Crystal, Symmetry, Case, Functional, Remark, Result, expt.
filled skutterudite CeOs4P12, -, -, r2SCAN+D3, -, spin moment per Ce atom 0.54 μ_B, -
3C-SiC, F-43m, -, PBE+D3, "of the electrons alone, at long wavelengths", index of refraction 2.64; birefringence magnitude 0.000, "refractive index 2.63 (3C (β), at 671 nm, approximate); SiC (hexagonal (synthetic moissanite), P63mc): size of the birefringence 0.043 (single crystal, at 589 nm)"
chalcopyrite CuGaSe2, -, -, optB86b-vdW, -, a-axis lattice constant 5.635 Å; c-axis length 11.179 Å, a = 5.6 Å (experimental value quoted from Hahn et al.)
K2O2, Cmce, -, r2SCAN+D4, -, formation energy per atom -1.2 eV per atom, formation enthalpy -496 kJ/mol (298 K)
C15 ZrZn2, -, -, B3LYP, -, a-axis lattice constant 7.478 Å, "a = 7.396 Å (cubic, X-ray diffraction)"
geikielite (MgTiO3), R-3, -, r2SCAN, -, formation energy per atom -3.3 eV per atom, "formation enthalpy -1572 kJ/mol (powder, 298 K, quoted from thermochemical tables)"
trigonal ZrSeS, "P3m1, trigonal", -, r2SCAN-L, -, volume 25 Å³/atom, -
Mo, -, -, optB88-vdW, -, net spin moment 0.0 Bohr magnetons per atom, -
PtS, P42/mmc, on the r2SCAN structure, HSE06 with spin-orbit coupling, -, computed band gap Eg 1.5 eV, "band gap 0.64 eV (tetragonal, B17, polycrystal, thermal gap, p-type)"
orthorhombic Rb2CuCl4, "Cmce, orthorhombic", -, HSE06+D3, -, net spin moment 0.1 Bohr magnetons per atom, -
scheelite LiYF4, -, -, HSE06+D3, -, computed band gap Eg 10.4 eV, "band gap 10.3 eV (scheelite, single crystal)"
B1 LaS, -, -, r2SCAN, -, formation energy per atom -2.4 eV per atom, formation enthalpy -456 kJ/mol (298 K)